Calculated properties

LDA gives monoclinic CdO3Zn2 (space group Cm) (ε_biax = +3.6% in the (001) plane) (remark: doubtful: the gap is so narrow that the bands may be crossed or inverted) a calculated energy gap of 0.06 eV.
PW91 gives trigonal Ge3Si (space group P3m1) a calculated energy gap of 0.00 eV.
GGA-PBEsol gives orthorhombic GaInTe2 (space group I222) (at 4 GPa) a calculated energy gap of 0.00 eV.
r²SCAN0 predicts that wurtzite CdTe (space group P63mc) has a calculated energy gap of 2.43 eV. Experiment gives CdTe (P63mc) a band gap of 1.47 eV (film, UV-Vis absorption).
LDA predicts that rhombohedral BrLuPSn (space group R3m) (uniaxial strain ε = +1.5% along [0001]) has a calculated energy gap of 0.00 eV.
GW (G0W0@PBE) predicts that tetragonal HfO6Sr2Zr (space group P4/mmm) (at 10 GPa) has a calculated energy gap of 5.30 eV.
GGA-PBE gives cubic Ag3NbS4 (space group P-43m) a calculated energy gap of 1.64 eV.
GGA-PBE gives hexagonal Ga3LaPd2 (space group P6/mmm) ((10-10) plane strained biaxially by +2.4%, remaining dimensions unchanged) a calculated energy gap of 0.00 eV.
TPSS predicts that rhombohedral AlN2Sc (space group R-3m) has a calculated energy gap of 0.78 eV.
GGA-PBE predicts that trigonal MoRe (space group P3m1) (at 8 GPa) has a calculated energy gap of 0.00 eV. Experiment gives MoRe (phase not stated) at ambient pressure a band gap of 0 eV (a metal, no gap).
HSE predicts that La3Ti2AlO9 (space group P4/mmm) has a calculated energy gap of 0.00 eV.
LDA predicts that a two-dimensional crystal of SeSn has a calculated energy gap of 0.85 eV.
GGA-PBE gives 3C-CSi (ε_biax = -1.5% in the (111) plane) a calculated energy gap of 1.28 eV. Measurements on unstrained CSi (3C, F-43m) find a band gap of 2.36 eV (300 K).
HSE06@PBE gives MgGa2GeN4 (space group I-4) a calculated energy gap of 3.26 eV.
LDA gives tetragonal KLaO6Sn2 (space group P4/mmm) a calculated energy gap of 1.76 eV.
GGA-PBE predicts that CdZn3O4 (space group Cm) (at 12 GPa) has a calculated energy gap of 0.38 eV. Measurements on CdZn3O4 (alloy, P63mc) find a band gap of 2.46 eV (film, near-band-edge luminescence).